DFT results

crystal, symmetry, measured, theory, remark, calculated band gap [eV]
Bi7Cu16MnO32, C2, -, r²SCAN+U, -, 0.5
Ba3Fe2O6, I4/mmm, -, r²SCAN+rVV10, -, 1.7
Ba2SrUO6, P21/c, -, hybrid DFT (HSE06), -, 4.2
LuAlO3, Pnma, -, hybrid DFT (HSE06), -, 7.8
Zn2Ni3SbO8, C2/m, -, hybrid DFT (HSE06), -, 1.2
In10Si2O19, Pm, -, DD-r²SCANH with spin-orbit coupling, -, 3.8
Cd2ZnSe3, Imm2, "Cd2ZnSe3 (alloy, P63mc): band gap = 1.99 eV (295 K, photoluminescence)", hybrid DFT (HSE06), -, 1.7
MgNb2O6, P21/c, "MgNb2O6 (Pbcn): optical gap = 4.2 eV (single crystal, 15 K, optical absorption edge)", hybrid DFT (HSE06), -, 4.2
Ti5Sb3, P63/mcm, -, DFT (r2SCAN), -, 0.0
Sr2Nb2O7, Cmc21, band gap = 3.9 eV (layered perovskite), hybrid DFT (HSE06), -, 4.2
Ga2TeSe2, Cc, -, hybrid DFT (HSE06), -, 1.3
Rb2HgCl2F2, I4/mmm, -, hybrid DFT (HSE06), -, 3.6
KInTe2, I4/mcm, -, r²SCANh, -, 1.9
Mn2Ti3O8, C2/m, -, DFT (r2SCAN), -, 1.5
cubic Rb2S, -, -, evGW0, -, 4.2
Sm2O2Te, I4/mmm, -, DD-r²SCANH, 4f levels left out, 2.6
La12In20O47S, P1, -, hybrid DFT (HSE06), -, 3.2
DyCuW2O8, P2/c, -, hybrid DFT (HSE06), 4f levels left out, 2.1
HfZrO4, P-1, -, hybrid DFT (HSE06), -, 5.4
AgAl3As2Te2, Cmm2, -, hybrid DFT (HSE06), -, 1.6
La2SnO5, Pnma, -, hybrid DFT (HSE06), -, 4.6
V2Se3S, Pm, -, r²SCAN+rVV10, -, 0.0
AgCd2AlTe4, I-42m, -, hybrid DFT (HSE06), -, 1.8
Bi2MgTiO6, R3, -, hybrid DFT (HSE06), -, 4.2